Computed values

Calculations on Ge1 O4 Ti1 (Cmmm, no. 65) (cell parameters taken from SiGeO₄) with PBEsol yield a calculated band gap of 1.5 eV.
With r2SCAN, we obtain for ordered TiSi₀.₇₅Ge₀.₂₅ (Fmmm, no. 69) (-2.4% uniaxial deformation along [001]) a calculated band gap of 0.0 eV.
Calculations on an isolated sheet of Cd1 O6 Pb5 (uniaxial strain of +1% in the sheet plane, transverse to the shortest primitive vector) with HSE06@PBE yield a calculated band gap of 3.2 eV.
In experiments on unstrained LiInO2 (tetragonal, I41/amd), the band gap is 4.0 eV (powder, UV-vis diffuse reflectance). Calculations on tetragonal LiInO₂ (+2% uniaxial deformation along [001], cell otherwise fixed) with PBEsol yield a calculated band gap of 1.8 eV.